Calculated properties

crystal	symmetry	system	theory	remark	result	measured
Ag2BeSnS4	I-42m	-	r²SCAN+rVV10	-	calculated density 4.70 g/cm^3; ΔE vs. competing phases 51 meV/atom; E_coh per atom 3.76 eV per atom	-
PdTi3Se6	R-3	-	r²SCAN+rVV10	-	mean atomic volume 20.3 Å³ per atom	-
B2S2O9	C2	-	r²SCAN+rVV10	-	r2SCAN Boltzmann-transport lattice thermal conductivity κl along the best-conducting direction at 300 K 16.82 W m-1 K-1	-
Cu4TiSe4	P-43m	temperature: 300	r2SCAN	-	r2SCAN Boltzmann-transport lattice thermal conductivity κl along the best-conducting direction at 300 K 3.37 W m-1 K-1; average lattice thermal conductivity κL at 300 K without isotope scattering (Boltzmann transport equation, r2SCAN) 3.39 W m-1 K-1; τ_4ph⁻¹/τ_tot⁻¹ for heat-carrying modes (r2SCAN-BTE, T = 300 K) 12.7 %; MFP below which phonons contribute 50% of κ_lat at 300 K (r²SCAN, BTE) 106.5 nm; lattice contribution to the thermal conductivity along a at 300 K (Boltzmann transport, r2SCAN functional) 3.37 W m-1 K-1; lattice thermal cond. κ_latt ∥ b (T = 300 K, r2SCAN, Boltzmann eq.) 3.37 W m-1 K-1	-
SrZnO2	Pnma	-	r2SCAN	-	r2SCAN Boltzmann-transport lattice thermal conductivity κl along the best-conducting direction at 300 K 6.47 W m-1 K-1	-
Ba2CuScO4	P4/mmm	-	r2SCAN	-	calculated energy gap 2.37 eV	-
wurtzite MgTe	-	-	r²SCAN+rVV10	-	formation enthalpy -1.03 eV per atom	formation enthalpy -1.08 eV/atom (powder, tabulated experimental enthalpy)
Sc3Si5	P-62m	-	r²SCAN+rVV10, with independent particles	-	k (film, λ = 365 nm) 3.38; real part of the film's complex refractive index at 365 nm 2.35	-
Ti2SnO6	P-31m	-	r²SCAN+rVV10	without LO-TO splitting	highest Γ-point phonon frequency 751 cm^-1	-
ScSe (10-12)	P6_3/mmc	-	r2SCAN	-	surface energy γ 0.93 J/m2	-
BaW3O10	P2_1/c	-	HSE06, on the structure from r²SCANh, of the electrons alone, at long wavelengths	-	HSE06 refractive index 1.952; optical birefringence from the HSE06 hybrid functional 0.150	-
Ba3Yb2O5Te	P4/mmm	-	r2SCAN	-	formation enthalpy -3.00 eV per atom	-
Na2CuP (100)	Cmcm	-	r²SCAN+rVV10	-	ionization potential (IP) 2.36 eV	-
δ-K3AlF6 (110)	-	-	r²SCAN+rVV10	perhaps lowered by a distortion	surface energy γ 0.49 J/m2	-
TaGe	P213	-	r2SCAN	-	calculated density 12.63 g/cm^3; ΔE vs. competing phases 18 meV/atom; E_coh per atom 6.23 eV per atom; total DOS at the Fermi energy 0.31 per eV per atom	-
Li2ZnSnTe4	I-42m	-	HSE06	-	birefringence at 248 nm from the HSE06 band structure 0.326; n(248 nm, HSE06) 2.80	-
Ag2HgSiSe3S	Pmn2_1	-	an optimally tuned hybrid with spin-orbit coupling	-	calculated energy gap 1.53 eV	-
Pt3Ag4	C2/m	-	r2SCAN	-	magnetic moment per atom 0.00 μB/atom	-
Tl2MgSnTe4	I-42m	-	r²SCAN+rVV10 with independent particles and HSE06's gap	-	spread of the absorption onset energy E_onset between polarisations 0.31 eV; ε∞ (IPA) 10.65; maximum theoretical power conversion efficiency (PCE) of a solar absorber layer 500 nm thick 14.8 %; α at λ = 589 nm 12.73 per μm	-
Mg4CoNi2C5 (012)	P-1	-	r²SCAN+rVV10	-	surface energy γ 1.32 J/m2	-
Li2CuSn	F-43m	-	r²SCAN, from the Fermi surface	-	mean plasma energy ħω_p 6.87 eV	-
Nb3Sb	Pm-3n	-	r²SCAN, from the Fermi surface	-	mean plasma energy ħω_p 2.37 eV	-
BaCaO2	Pnma	-	r2SCAN	-	calculated energy gap 3.30 eV	-
Hf3ZrO	P-1	-	r2SCAN	-	formation enthalpy -1.18 eV per atom	-